Al3SbTe3 [Pmm2] (temperature: 300) was studied in r2SCAN+rVV10, where its c-axis phonon thermal conductivity κ_ph at T = 300 K (Boltzmann transport equation, r²SCAN meta-GGA) equals 4.70 W m⁻¹ K⁻¹.
CoAsS [Pca21] (temperature: 300) was studied in r2SCAN+rVV10, where its c-axis phonon thermal conductivity κ_ph at T = 300 K (Boltzmann transport equation, r²SCAN meta-GGA) equals 34.83 W m⁻¹ K⁻¹.
KSnSb [P3m1, no. 156] (temperature: 300) was studied in r2SCAN, where its c-axis phonon thermal conductivity κ_ph at T = 300 K (Boltzmann transport equation, r²SCAN meta-GGA) equals 1.53 W m⁻¹ K⁻¹.
BeGa2O4 [Pnma] (temperature: 300) was studied in r2SCAN, where its c-axis phonon thermal conductivity κ_ph at T = 300 K (Boltzmann transport equation, r²SCAN meta-GGA) equals 26.87 W m⁻¹ K⁻¹ and its r2SCAN gain in phonon thermal conductivity at 300 K with all elements monoisotopic equals 2.4 %.
Mg₂CdSb₂ [P4₂/nmc, no. 137] (temperature: 300) was studied in r2SCAN+rVV10, where its c-axis phonon thermal conductivity κ_ph at T = 300 K (Boltzmann transport equation, r²SCAN meta-GGA) equals 1.14 W m⁻¹ K⁻¹.
Measurements on TiSeS (alloy, P-3m1) find a thermal conductivity of 0.96 W/(m K) (300 K, less the electrons' part). Within r2SCAN+rVV10, TiSeS [P-3m1] (temperature: 300) is found to have a c-axis phonon thermal conductivity κ_ph at T = 300 K (Boltzmann transport equation, r²SCAN meta-GGA) of 1.93 W m⁻¹ K⁻¹.
CdIn₂GeN₄ [Pmn2₁, no. 31] (temperature: 300) was studied in r2SCAN, where its c-axis phonon thermal conductivity κ_ph at T = 300 K (Boltzmann transport equation, r²SCAN meta-GGA) equals 30.53 W m⁻¹ K⁻¹.
Within r2SCAN+rVV10, Se₂S [C2, no. 5] (temperature: 300) is found to have a c-axis phonon thermal conductivity κ_ph at T = 300 K (Boltzmann transport equation, r²SCAN meta-GGA) of 3.80 W m⁻¹ K⁻¹.
ZrSnO4 [Cmmm] (temperature: 300) was studied in r2SCAN, where its c-axis phonon thermal conductivity κ_ph at T = 300 K (Boltzmann transport equation, r²SCAN meta-GGA) equals 39.35 W m⁻¹ K⁻¹.
HgAs₂ [Pna2₁, no. 33] (temperature: 300) was studied in r2SCAN, where its c-axis phonon thermal conductivity κ_ph at T = 300 K (Boltzmann transport equation, r²SCAN meta-GGA) equals 0.97 W m⁻¹ K⁻¹.
trirutile magnesium antimonate (temperature: 300) was studied in r2SCAN, where its c-axis phonon thermal conductivity κ_ph at T = 300 K (Boltzmann transport equation, r²SCAN meta-GGA) equals 32.92 W m⁻¹ K⁻¹.
Within r2SCAN+rVV10, KBa₂AlTe₄ [Pnma, no. 62] (temperature: 300) is found to have a c-axis phonon thermal conductivity κ_ph at T = 300 K (Boltzmann transport equation, r²SCAN meta-GGA) of 0.33 W m⁻¹ K⁻¹.
Within r2SCAN, hafnium germanate [Cmmm, no. 65] (temperature: 300, grain: 20) is found to have a c-axis phonon thermal conductivity κ_ph at T = 300 K (Boltzmann transport equation, r²SCAN meta-GGA) of 25.01 W m⁻¹ K⁻¹.
Within r2SCAN, CuNb3O8 [P-1] (temperature: 300) is found to have a c-axis phonon thermal conductivity κ_ph at T = 300 K (Boltzmann transport equation, r²SCAN meta-GGA) of 2.66 W m⁻¹ K⁻¹.
Within r2SCAN+rVV10, BiScSe₃ [R3m, no. 160] (temperature: 300) is found to have a c-axis phonon thermal conductivity κ_ph at T = 300 K (Boltzmann transport equation, r²SCAN meta-GGA) of 1.23 W m⁻¹ K⁻¹.
Within r2SCAN+rVV10, CuBe2GaSe4 [I-4] (temperature: 300) is found to have a c-axis phonon thermal conductivity κ_ph at T = 300 K (Boltzmann transport equation, r²SCAN meta-GGA) of 15.61 W m⁻¹ K⁻¹.
Within r2SCAN, Rb₈Ta₆O₁₉ [I4/m, no. 87] (temperature: 300) is found to have a c-axis phonon thermal conductivity κ_ph at T = 300 K (Boltzmann transport equation, r²SCAN meta-GGA) of 0.62 W m⁻¹ K⁻¹.
stannous metaphosphate [R3̄, no. 148] (temperature: 300, grain: 20) was studied in r2SCAN, where its c-axis phonon thermal conductivity κ_ph at T = 300 K (Boltzmann transport equation, r²SCAN meta-GGA) equals 14.89 W m⁻¹ K⁻¹.
ThRu₄As₁₀P₂ [C2/m, no. 12] (temperature: 300) was studied in r2SCAN, where its c-axis phonon thermal conductivity κ_ph at T = 300 K (Boltzmann transport equation, r²SCAN meta-GGA) equals 5.37 W m⁻¹ K⁻¹.
Within r2SCAN, ZnGaON [P3m1, no. 156] (temperature: 300, grain: 20) is found to have a c-axis phonon thermal conductivity κ_ph at T = 300 K (Boltzmann transport equation, r²SCAN meta-GGA) of 61.97 W m⁻¹ K⁻¹.
Within r2SCAN, GaAl4As5 [I-4] (temperature: 300) is found to have a c-axis phonon thermal conductivity κ_ph at T = 300 K (Boltzmann transport equation, r²SCAN meta-GGA) of 44.61 W m⁻¹ K⁻¹.
Be₃SiSb₂Te₂ [P4̄m2, no. 115] (temperature: 300) was studied in r2SCAN+rVV10, where its c-axis phonon thermal conductivity κ_ph at T = 300 K (Boltzmann transport equation, r²SCAN meta-GGA) equals 44.39 W m⁻¹ K⁻¹.
InGa₃S₄ [Pnma, no. 62] (temperature: 300) was studied in r2SCAN+rVV10, where its c-axis phonon thermal conductivity κ_ph at T = 300 K (Boltzmann transport equation, r²SCAN meta-GGA) equals 3.27 W m⁻¹ K⁻¹.
TlLa₂TaMo₂O₁₂ [P1̄, no. 2] (temperature: 300) was studied in r2SCAN, where its c-axis phonon thermal conductivity κ_ph at T = 300 K (Boltzmann transport equation, r²SCAN meta-GGA) equals 0.58 W m⁻¹ K⁻¹.
Within r2SCAN+rVV10, CdAl₂SiN₄ [Pmn2₁, no. 31] (temperature: 300) is found to have a c-axis phonon thermal conductivity κ_ph at T = 300 K (Boltzmann transport equation, r²SCAN meta-GGA) of 61.42 W m⁻¹ K⁻¹.
LiZn14Pd4AlO20 [P-42m] (temperature: 300, grain: 20) was studied in r2SCAN, where its c-axis phonon thermal conductivity κ_ph at T = 300 K (Boltzmann transport equation, r²SCAN meta-GGA) equals 10.22 W m⁻¹ K⁻¹.
monoclinic zirconium(IV) molybdate [C2/c, no. 15] (temperature: 300) was studied in r2SCAN+rVV10, where its c-axis phonon thermal conductivity κ_ph at T = 300 K (Boltzmann transport equation, r²SCAN meta-GGA) equals 8.92 W m⁻¹ K⁻¹.
Cs₃SbTe₄ [Pnma, no. 62] (temperature: 300) was studied in r2SCAN+rVV10, where its c-axis phonon thermal conductivity κ_ph at T = 300 K (Boltzmann transport equation, r²SCAN meta-GGA) equals 0.20 W m⁻¹ K⁻¹.
Within r2SCAN+rVV10, MgBe4S5 [I-4] (temperature: 300) is found to have a c-axis phonon thermal conductivity κ_ph at T = 300 K (Boltzmann transport equation, r²SCAN meta-GGA) of 33.89 W m⁻¹ K⁻¹.
In the lab, YVO4 (I41/amd) shows a thermal conductivity of 12.1 W/(m K) (along c, 295 K, quasi-one-dimensional flash method). Within r2SCAN, YVO4 [I41/amd] (temperature: 300) is found to have a c-axis phonon thermal conductivity κ_ph at T = 300 K (Boltzmann transport equation, r²SCAN meta-GGA) of 11.55 W m⁻¹ K⁻¹ and a phonon thermal conductivity divided by linear expansion coefficient at 300 K from r2SCAN of 2.62 MW/m.
When CaO (Fm-3m) is measured, the thermal conductivity is 13.9 W/(m K) (ceramic, pore-free). CaO [P63/mmc] (temperature: 300, grain: 20) was studied in r2SCAN, where its c-axis phonon thermal conductivity κ_ph at T = 300 K (Boltzmann transport equation, r²SCAN meta-GGA) equals 64.49 W m⁻¹ K⁻¹.
ZrSn2O6 [Pnnm] (temperature: 300) was studied in r2SCAN, where its c-axis phonon thermal conductivity κ_ph at T = 300 K (Boltzmann transport equation, r²SCAN meta-GGA) equals 37.51 W m⁻¹ K⁻¹.